Computed values

H6Na3O7Ta (space group R3, No. 146), +0.8% equibiaxial strain in (0001) | DFT-HSE06 | calculated direct band gap 6.210 eV
KScZr2O6 (space group I-42m), at 4.5 GPa | DFT (LDA) | unit-cell parameter a 5.425 angstrom | c-axis length 8.193 angstrom | ρ 4.993 g/cm^3 | mean distance to the closest neighbouring atom 2.123 angstrom | ⟨dNN⟩ (Sc site, 4-fold coordination) 2.090 angstrom
Mo2Se3Te (space group P3m1, No. 156), -0.75% equibiaxial strain in (0001) | PBE+D3(BJ) | lowest q = 0 optical phonon frequency ν_opt (minus sign if imaginary) 30.86 cm-1
LiNbO3-type manganese metastannate, -2% equibiaxial strain in (0001) | rigid-ion Morse (force field) | strain energy Es 8.758 meV per atom | average in-plane stress (tensile positive) -6.025 GPa
epsilon-iron monosilicide (space group P2_13, No. 198), uniaxial strain ∥ [111]: -4.5% | DFT-PBE (remark: doubtful: the gap is so narrow that the bands may be crossed or inverted) | calculated energy gap 0.07 eV; vs expt.: unstrained FeSi (B20, P213): band gap = 0.06 eV (approximate value)
O6Pb2SnZr (space group Amm2, No. 38), +2% equibiaxial strain in (001) | DFT-r2SCAN | calculated energy gap 2.70 eV
BInN2 (space group P3m1, No. 156) | SevenNet-0 (machine-learned potential) | lowest q = 0 optical phonon frequency ν_opt (minus sign if imaginary) -88.39 cm-1
AlC4SiW6 (space group P-6m2, No. 187) | DFT-PBEsol | ρ 13.80 g/cm^3 | mean distance to the closest neighbouring atom 2.220 angstrom | unit-cell parameter a 3.057 angstrom | c-axis length 17.93 angstrom | average distance from the W site to the atoms in its nearest-neighbour shell 2.146 angstrom
Se4SnZr (space group P-3m1, No. 164) | DFT (LDA) | average volume per atom 24.0 Å3/atom
aluminium monoxycarbide (space group R3m, No. 160) | SevenNet-l3i5 (machine-learned potential) | Hill-averaged shear modulus GH 61.56 GPa | VRH-averaged elastic modulus E 162.2 GPa | second-order elastic constant C11 260.6 GPa | second-order elastic constant C12 120.0 GPa | second-order elastic constant C13 89.73 GPa | second-order elastic constant C33 224.9 GPa
Al2B3GaN6 (space group P3m1, No. 156), sheared by +1.5% between the [11-20] and [1-100] axes | DFT-r2SCAN | mean distance to the closest neighbouring atom 1.654 angstrom | distance from aluminum to the closest atom in its first coordination shell 1.799 angstrom | distance from Al to its farthest first-shell neighbor 1.879 angstrom
L12 Ni3Pt (space group Pm-3m), +2.25% biaxial strain in the (001) plane | DFT-r2SCAN | near-Fermi-level density of states (DOS, window half-width ≈ 0.2 eV) 1.290 states/eV per atom | average vF 2.805 10⁵ m/s | spin polarisation of the electronic states near the Fermi level -75.41 % | maximum spin magnetic moment on a single atom 0.884 Bohr magnetons
BiCdClHg (space group P3m1, No. 156), under 0.5 GPa | DFT-PBE | unit-cell parameter a 4.926 angstrom | c-axis length 7.008 angstrom | ρ 6.285 g/cm^3 | mean distance to the closest neighbouring atom 2.766 angstrom
TiNiGeSi (space group Pm), +2% uniaxial strain along [100] | DFT-PBE | near-Fermi-level density of states (DOS, window half-width ≈ 0.2 eV) 0.611 states/eV per atom | strain energy Es 2.716 meV per atom | uniaxial normal stress (compression negative) 3.080 GPa
GeSi7Ta2W2 (space group Pm, No. 6) | DFT-PBEsol | ρ 9.801 g/cm^3 | mean distance to the closest neighbouring atom 2.629 angstrom | unit-cell parameter a 4.617 angstrom | b-axis lattice constant 4.596 angstrom | c-axis length 7.974 angstrom | angle β between the conventional lattice vectors a and c 90.42 °
cubic perovskite rubidium trifluorozincate, +1% equibiaxial strain in (111) | DFT-PBE | ε(0) 10.0
CdZn3O4 (space group Cm), P1 order with 46% unlike pairs | WC | average volume per atom 12.8 Å3/atom
In3SbTe6 (space group R3m, No. 160) | DFT (LDA) | calculated energy gap 0.00 eV
C2SiTaV2 (space group P3m1, No. 156) | PET-OMat-S (machine-learned potential) | heat of formation -0.55 eV atom⁻¹
sodium bromide (space group Fm-3m, No. 225), with the lattice vectors of AgBr | DFT (LDA) | harmonic average of the effective mass of holes over crystal directions 0.771 m_e | Hill-averaged shear modulus GH 18.62 GPa | VRH-averaged elastic modulus E 48.86 GPa | second-order elastic constant C11 96.29 GPa | second-order elastic constant C12 16.78 GPa; vs expt.: unstrained NaBr (Fm-3m): shear modulus = 11.4 GPa, Young's modulus = 29 GPa; unstrained NaBr (cubic, Fm-3m): C11 = 40 GPa (single crystal, 298 K); unstrained NaBr (rock-salt, Fm-3m): C12 = 9.7 GPa (single crystal, 293 K)
Ca2Ge2MgPb (space group P-4m2, No. 115), -1.2% equibiaxial strain in (110) | DFT-PBE (remark: doubtful) | near-Fermi-level density of states (DOS, window half-width ≈ 0.2 eV) 0.202 states/eV per atom
hexagonal FeTe (space group P63/mmc), +1% uniaxial strain along [0001], other dimensions held | PBE+rVV10L | near-Fermi-level density of states (DOS, window half-width ≈ 0.2 eV) 0.849 states/eV per atom | average vF 3.372 10⁵ m/s | spin polarisation of the electronic states near the Fermi level -12.41 % | maximum spin magnetic moment on a single atom 1.592 Bohr magnetons; vs expt.: unstrained FeTe (P4/nmm): ordered moment = 2 μB (for Fe)
LaYS3 (space group P3m1), +3.6% uniaxial strain along [0001] | GW (G0W0@PBE) | calculated energy gap 3.35 eV; vs expt.: unstrained LaYS3 (P21/m): band gap = 2.0 eV (at an unstated temperature)
BInP2 (space group P-4m2, No. 115) | DFT-r2SCAN | ρ 4.366 g/cm^3 | mean distance to the closest neighbouring atom 2.223 angstrom | unit-cell parameter a 3.593 angstrom | c-axis length 11.05 angstrom | ⟨dNN⟩ (B site, 4-fold coordination) 2.087 angstrom